{"compound": "trigonal HfSnTe6Zr", "space_group": "P312", "method": "HSE12s", "calculated band gap [eV]": 0.00}
{"compound": "monoclinic BiLaRb2S4", "space_group": "P2/m", "method": "DFT-LDA", "formation energy [eV/atom]": -1.44}
{"compound": "half-Heusler HfPbPt", "method": "OFR2", "electron effective mass [m_e]": 0.74}
{"compound": "MoPt2-type Pt2W", "system": "uniaxial strain ∥ [100]: -2.25%", "method": "PET-OMAD-S (machine-learned potential)", "lowest optical phonon at the zone centre (negative if imaginary) [cm⁻¹]": 107.5}
{"compound": "RbLiWO4", "space_group": "I-4", "system": "-3.6% uniaxial strain along [001], other dimensions held", "method": "PET-OMAD-S (machine-learned potential)", "lowest optical phonon at the zone centre (negative if imaginary) [cm⁻¹]": 82.57}
{"compound": "rhombohedral AlPSeZn", "space_group": "R3m", "system": "(0001) plane strained biaxially by +2.4%", "method": "r2SCAN meta-GGA", "calculated band gap [eV]": 2.36}
{"compound": "tetragonal AsTi2", "space_group": "P4/nmm", "method": "HSE06 hybrid DFT", "density of states within about 0.2 eV of the Fermi level [states/eV per atom]": 0.502}
{"compound": "spinel MgV2O4", "space_group": "Fd-3m", "system": "-0.8% uniaxial strain along [001]", "method": "DFT (PBEsol)", "remark": "not the ground state", "magnetic moment [μB/atom]": 0.54}
{"compound": "NaGeP", "space_group": "P3m1", "method": "PBEsol on HSE06 bands with spin–orbit coupling", "electron mobility at 300 K (mean over directions) [cm²/(V s)]": 227.4, "electron mobility at 300 K (in the basal plane) [cm²/(V s)]": 268.2, "electron mobility at 300 K (along c) [cm²/(V s)]": 145.8, "hole mobility at 300 K (mean over directions) [cm²/(V s)]": 29.28, "hole mobility at 300 K (in the basal plane) [cm²/(V s)]": 4.954, "hole mobility at 300 K (along c) [cm²/(V s)]": 77.93}
{"compound": "orthorhombic Mn2TaTi4V3", "space_group": "Amm2", "system": "+3% uniaxial deformation along [100], cell otherwise fixed", "method": "r2SCAN+SOC", "density of states within about 0.2 eV of the Fermi level [states/eV per atom]": 1.243, "energy relative to the unstrained cell [meV/atom]": 9.653, "uniaxial stress, positive in tension [GPa]": 6.850}
{"compound": "Nb3MoRu2", "space_group": "Cmmm", "system": "-1.5% biaxial strain in the (001) plane", "method": "r2SCAN meta-GGA", "lattice constant a [Å]": 4.417, "lattice constant b [Å]": 13.28, "lattice constant c [Å]": 3.230, "density [g/cm³]": 10.11, "mean distance to the nearest neighbour [Å]": 2.725, "shortest distance from Nb to its first shell of neighbours [Å]": 2.715}
{"compound": "Y2AuAg", "space_group": "Fm-3m", "method": "r2SCAN meta-GGA", "density of states within about 0.2 eV of the Fermi level [states/eV per atom]": 0.554, "mean Fermi velocity [10⁵ m/s]": 4.972, "Drude plasma energy (mean over directions) [eV]": 4.477, "resistivity times mean free path, ρλ (mean over directions) [10⁻¹⁶ Ω m²]": 14.84}
{"compound": "monoclinic AgAuO4Sr2", "space_group": "C2/m", "system": "(100) plane strained biaxially by -0.5%", "method": "HSE06 hybrid DFT", "lattice constant a [Å]": 7.077, "lattice constant b [Å]": 9.803, "lattice constant c [Å]": 3.591, "density [g/cm³]": 7.253, "mean distance to the nearest neighbour [Å]": 2.145, "shortest distance from Sr to its first shell of neighbours [Å]": 2.543}
{"compound": "triclinic Cd2Hg4SSe2Te3", "space_group": "P1", "method": "PBE0-1/3", "calculated band gap [eV]": 1.58}
{"compound": "cubic IrRh7", "space_group": "Fm-3m", "method": "HSE06 hybrid DFT", "density of states within about 0.2 eV of the Fermi level [states/eV per atom]": 0.904}
{"compound": "Sr3PbSe4", "space_group": "P4/mmm", "system": "-0.5% biaxial strain in the (001) plane", "method": "r2SCAN meta-GGA", "lattice constant a [Å]": 4.396, "lattice constant c [Å]": 12.54, "density [g/cm³]": 5.386, "mean distance to the nearest neighbour [Å]": 3.108, "shortest distance from Sr to its first shell of neighbours [Å]": 3.108, "longest distance from Sr to its first shell of neighbours [Å]": 3.162}
{"compound": "rhombohedral Al2Ga3P2Sb3", "space_group": "R3m", "method": "HSE06 hybrid DFT", "calculated smallest direct gap [eV]": 0.879}
{"compound": "triclinic Ga3S2SeTe3Tl3", "space_group": "P1", "method": "rVV10", "density [g/cm³]": 6.183, "mean distance to the nearest neighbour [Å]": 2.541, "lattice constant a [Å]": 6.681, "lattice constant b [Å]": 6.835, "lattice constant c [Å]": 8.605, "mean distance from the Tl site to its 4 nearest neighbours [Å]": 2.975}
{"compound": "trigonal SSe2TeV2", "space_group": "P3m1", "method": "r2SCAN+rVV10", "magnetic moment [μB/atom]": 0.40}
{"compound": "RhAlBr6", "space_group": "C2", "system": "on the lattice of RhAlCl6", "method": "HSE06+D3", "remark": "without LO-TO splitting", "highest zone-center phonon [cm-1]": 355}
{"compound": "tetragonal Al2As2InP", "space_group": "I-4m2", "method": "DFT-LDA", "volume [Å³/atom]": 23.0}
{"compound": "rhombohedral GaO3Sb", "space_group": "R3m", "method": "DFT (PBEsol)", "remark": "doubtful", "hole mass (harmonic mean over directions) [m_e]": 1.519}
{"compound": "GeSn3Te3Se", "space_group": "Amm2", "method": "DFT (PBEsol)", "shear modulus (Hill average) [GPa]": 25.49, "Young's modulus (Hill average) [GPa]": 63.50, "Poisson's ratio (Hill average)": 0.246, "longitudinal speed of sound in a polycrystal [km/s]": 3.446, "transverse speed of sound in a polycrystal [km/s]": 2.001, "elastic Debye temperature [K]": 215.1}
{"compound": "ScZr2Al6", "space_group": "P6/mmm", "method": "PET-OMat-S (machine-learned potential)", "elastic constant C44 [GPa]": 76.49, "Poisson's ratio (Hill average)": 0.234, "longitudinal speed of sound in a polycrystal [km/s]": 6.816, "transverse speed of sound in a polycrystal [km/s]": 4.018, "elastic Debye temperature [K]": 503.9}
{"compound": "tetragonal P3Rb", "space_group": "I4/mcm", "method": "DFT (PBEsol)", "highest zone-centre vibration of the computed cell [cm⁻¹]": 783.9}
{"compound": "V2GaC", "space_group": "P63/mmc", "method": "r2SCAN+SOC", "volume [Å³/atom]": 11.8}
{"compound": "wurtzite boron monoarsenide", "method": "PET-OMAD-S (machine-learned potential)", "volume [Å³/atom]": 13.7, "measured": "BAs (F-43m): volume = 13.63 Å³/atom (diffraction)"}
{"compound": "LiFeHf2O6", "space_group": "R3", "method": "PBEsol+DMFT", "largest lasting moment of a d shell in the paramagnet [μB]": 4.719, "largest instantaneous moment of a d shell [μB]": 4.746}
{"compound": "cubic BiHfRh", "space_group": "F-43m", "method": "DD-PBE0", "calculated band gap [eV]": 0.45}
{"compound": "HgAs2S4", "space_group": "C2/m", "method": "HSE06 hybrid DFT", "formation energy [eV/atom]": -0.11}
{"compound": "MgCd4Se5", "space_group": "I-4", "method": "PET-OMAD-S (machine-learned potential)", "volume [Å³/atom]": 27.7}
{"compound": "tetragonal CGe2Pb3", "space_group": "I-4m2", "method": "MACE-MPA-0 (machine-learned potential)", "volume [Å³/atom]": 26.9}